Computed values

PBE+D3 gives a sheet of Ga2SeS (space group P-3m1) (2 layers) an electron affinity of 3.92 eV.

MACE-MPA-0 (machine-learned potential) gives PtSeTe(11-20) (space group P3m1, No. 156) (d_slab = 3.9 Å) a surface energy of 0.41 J/m².

PBE predicts that the (111) surface of Pd (space group Fm-3m) (20.5 Å film) has a density of states within about 0.2 eV of the Fermi level of 2.271 states/eV per atom.

HSE06 gives ordered Si0.5Sn0.5(001) (space group Pmma, No. 51) (H-passivated thin film, t = 18.3 Å) an ionization potential of 4.52 eV.

rVV10 predicts that a neutral Se_S center (next to 3 Mo) in MoTiS2Se2 (space group P3m1, No. 156) (calculated in a cell of 24 atoms) has a density of states within about 0.4 eV of the Fermi level of 0.303 states/eV per atom.

LDA gives a (10-10) thin film of intermetallic Pt2Al3 (thickness: approx. 11 Å) a density of states within about 0.2 eV of the Fermi level of 0.289 states/eV per atom.

r2SCAN gives Mg2Sc (space group P63/mmc) a lattice constant a of 3.244 Å and a lattice constant c of 15.59 Å.

revPBE gives the (100) surface of Sr2LaTaAs4 (strontium lanthanum tantalum arsenide) (space group C2/m, No. 12) (d_slab = 7.1 Å) a computed band gap of 0.00 eV.

SevenNet-l3i5 (machine-learned potential) gives cubic perovskite sodium antimonate a volume of 12.4 Å³ per atom. Measurements on NaSbO3 (R-3) find a volume of 12.92 Å³/atom (diffraction).

r2SCAN predicts that a neutral H_i center in fcc platinum (calculated in a cell of 27 atoms) (remark: doubtful) has a density of states within about 0.4 eV of the Fermi level of 1.376 states/eV per atom.

MACE-MPA-0 (machine-learned potential) predicts that a neutral P_Ga center (next to 1 P and 3 Sb) in ordered GaP0.5Sb0.5 (space group R3m, No. 160) (vs. pure elements, 28 atoms/cell) has a formation energy of 1.16 eV.

PBE predicts that a neutral V_Te center (next to 2 Pd and 1 Pt) in PtPdTe4 (platinum palladium telluride) (space group P2/m, No. 10) (vs. pure elements, 24 atoms/cell) (remark: doubtful: it includes the strain energy of another functional's geometry) has a formation energy of 1.22 eV.

PBE gives B1 indium nitride a volume of 13.0 Å³ per atom. Measurements on InN (P63mc) find a volume of 15.39 Å³/atom (diffraction).

optB88-vdW gives wurtzite gallium nitride(10-10) (space group P63mc, No. 186) (d_slab = 11.2 Å) an ionization potential of 5.82 eV. Experiment gives GaN (P63mc) an ionisation energy of 7.5 eV (p-type; sum of electron affinity and band gap).

MACE-MPA-0+D3(BJ) (machine-learned potential) predicts that Zn3Cd2S3Se2 (space group R3m, No. 160) (remark: without LO-TO splitting) has a highest zone-center phonon frequency of 326 cm⁻¹.

revPBE gives Zr2RuFeSe2 (zirconium ruthenium iron selenide) (space group R3m, No. 160) a computed gap between filled and empty levels of 0.000 eV.